First-principles data

| Compound | Space group | Theory | Remark | Highest zone-center phonon frequency [cm-1] | measured |
|---|---|---|---|---|---|
| CoAuS2 | P63/mmc | DFT-r2SCAN | without LO-TO splitting | 437 | - |
| MgTiIrAl | F-43m, cubic | DFT-r2SCAN | without LO-TO splitting | 373 | - |
| sodium zinc phosphate | P2_1/c, monoclinic | DFT-r2SCAN | without LO-TO splitting | 1151 | - |
| Ba2Mn(BO3)2 | R-3m, rhombohedral | r²SCAN+U | without LO-TO splitting | 1216 | - |
| K2CaSi2O5(CO3) | P6_322, hexagonal | DFT-r2SCAN | without LO-TO splitting | 1484 | - |
| TiFeP | Pnma, orthorhombic | DFT-r2SCAN | without LO-TO splitting | 409 | - |
| cadmium phosphite | R-3, rhombohedral | DFT-r2SCAN | without LO-TO splitting | 2484 | - |
| InF2 | C2/c | DFT-r2SCAN | without LO-TO splitting | 539 | - |
| Y2Ag3BiS6 | C2/m, monoclinic | DFT-r2SCAN | without LO-TO splitting | 276 | - |
| orthorhombic lutetium manganite | - | r²SCAN+U | without LO-TO splitting | 617 | LuMnO3 (P63cm): highest zone-centre phonon 689 cm⁻¹ (single crystal, Raman) |
| K5Pb2S5 | C2/m | r²SCAN+rVV10 | has imaginary modes; without LO-TO splitting | 294 | - |
| pyrochlore samarium dititanate | - | DFT-r2SCAN | has imaginary modes; without LO-TO splitting | 757 | - |
| Ag2P2O7 | C2/m, monoclinic | DFT-r2SCAN | without LO-TO splitting | 1096 | - |
| YBi12O20 | I23 | DFT-r2SCAN | has imaginary modes; without LO-TO splitting | 585 | - |
| CaTi(BO3)2 | R-3, rhombohedral | DFT-r2SCAN | without LO-TO splitting | 1227 | - |
| Ca2AlTiSi2O9F | P1, triclinic | DFT-r2SCAN | without LO-TO splitting | 1003 | - |
| Sc2Ti2O7 | C2/m, monoclinic | DFT-r2SCAN | without LO-TO splitting | 886 | - |
| KH3F4 | R-3c, rhombohedral | DFT-r2SCAN | without LO-TO splitting | 3188 | - |
| Zn3Mn9O16 | P-4m2, tetragonal | r²SCAN+U | without LO-TO splitting | 665 | - |
| CuInHfS4 | Imma, orthorhombic | DFT-r2SCAN | without LO-TO splitting | 369 | - |
| ScB4 | P4/mbm, tetragonal | DFT-r2SCAN | without LO-TO splitting | 1371 | - |
| Ag2CdGeS4 | Pna2_1, orthorhombic | DFT-r2SCAN | without LO-TO splitting | 398 | - |
| BiFeO3 | P4mm | PBEsol+U | has imaginary modes; without LO-TO splitting | 620 | BiFeO3 (rhombohedral R3c): highest zone-centre phonon 525 cm⁻¹ (bulk sample, E mode, Raman spectroscopy) |
| MnWF6 | R-3, rhombohedral | r²SCAN+U | has imaginary modes; without LO-TO splitting | 636 | - |
| VW2Se2S4 | P3m1, trigonal | r²SCAN+rVV10 | has imaginary modes; without LO-TO splitting | 433 | - |
| La2Ta3O8S2 | Pnnm, orthorhombic | DFT-r2SCAN | without LO-TO splitting | 932 | - |
| CsCr5S8 | C2/m, monoclinic | DFT-r2SCAN | without LO-TO splitting | 369 | - |
| ErFeO3 | Pnma | r²SCAN+U | without LO-TO splitting | 654 | highest zone-centre phonon 643 cm⁻¹ (single crystal, 295 K, Raman) |
| β-copper pyrovanadate | C2/c, monoclinic | PBEsol+U | without LO-TO splitting | 975 | - |
| FrYbCl3 | Pm-3m, cubic | r²SCAN+rVV10 | without LO-TO splitting | 244 | - |
| Ba2LaAsO6 | Fm-3m | DFT-r2SCAN | without LO-TO splitting | 737 | - |
| SrAgSeF | P4/nmm | DFT-r2SCAN | without LO-TO splitting | 288 | - |